{"formula": "monoclinic Pb₇Bi₄Se₁₃", "sg": "C2/m, no. 12", "xc": "revTPSS", "volume [Å³/atom]": 29.3, "lab value": "volume 28.80 Å³/atom (300 K, diffraction)"}
{"formula": "orthorhombic europic fluoride", "sg": "Pnma, no. 62", "xc": "revPBE", "remark": "it relaxed far from the starting structure", "formation energy [eV/atom]": -3.45, "lab value": "formation enthalpy -1571 kJ/mol (298 K)"}
{"formula": "cubic potassium tantalum oxide", "sg": "Pm3̄m, no. 221", "xc": "vdW-DF2", "calculated band gap [eV]": 2.15, "lab value": "band gap 3.5 eV (powder, diffuse reflectance)"}
{"formula": "A15 Cr₃Ir", "xc": "optB88-vdW", "volume [Å³/atom]": 12.7, "lab value": "volume 12.85 Å³/atom (diffraction)"}
{"formula": "rhombohedral K₃B₆O₁₀Br", "sg": "R3m, no. 160", "xc": "r2SCAN+D4", "formation energy [eV/atom]": -2.55}
{"formula": "B20 rhenium monosilicide", "xc": "optB88-vdW", "lattice constant a [Å]": 4.815, "lab value": "a = 4.775 Å (FeSi type)"}
{"formula": "monoclinic BaCuB₂O₅", "sg": "C2, no. 5", "xc": "DFT (PBE)", "electronic permittivity": 3.96}
{"formula": "red bronze KMo₃O₉", "case": "on the r2SCAN+U structure", "xc": "B3LYP", "calculated least direct gap [eV]": 1.37}
{"formula": "pyrite-type manganese disulphide", "xc": "PET-OMat (a learned potential that was trained on PBE), at its own relaxed structure and not DFT's", "volume [Å³/atom]": 18.9, "lab value": "volume 18.76 Å³/atom (diffraction)"}
{"formula": "c-boron nitride", "xc": "HSE06+D3", "formation energy [eV/atom]": -1.38, "lab value": "formation enthalpy -266.8 kJ/mol, or -1.383 eV/atom (cubic (c-BN), 298 K, fluorine combustion calorimetry)"}
{"formula": "β-gallium sesquiselenide", "xc": "OFR2", "formation energy [eV/atom]": -0.62, "lab value": "Ga2Se3 (phase not stated): formation enthalpy -406 kJ/mol, or -0.8416 eV/atom"}
{"formula": "orthorhombic PdS2", "sg": "Pbca", "xc": "r2SCAN meta-GGA", "calculated band gap [eV]": 0.39, "lab value": "band gap 0.7 eV"}
{"formula": "chalcopyrite copper gallium ditelluride", "xc": "BLYP", "elastic constant C33 [GPa]": 57.1, "elastic constant C44 [GPa]": 29.4, "elastic constant C66 [GPa]": 29.6}
{"formula": "orthorhombic germanium(II) selenide", "xc": "DFT (PBEsol)", "calculated band gap [eV]": 0.40, "lab value": "band gap 1.1 eV (orthorhombic, indirect)"}
{"formula": "indium mononitride", "case": "on the r2SCAN structure", "xc": "RPA", "remark": "from fcc In", "formation energy [eV/atom]": -0.04, "lab value": "formation enthalpy -4.2 kcal/mol (298 K)"}
{"formula": "orthorhombic CeRhAs", "sg": "Pnma, no. 62", "xc": "optB88-vdW", "bulk modulus [GPa]": 106, "lab value": "bulk modulus 70 GPa (250 K, synchrotron powder XRD in a diamond anvil cell to 2.5 GPa)"}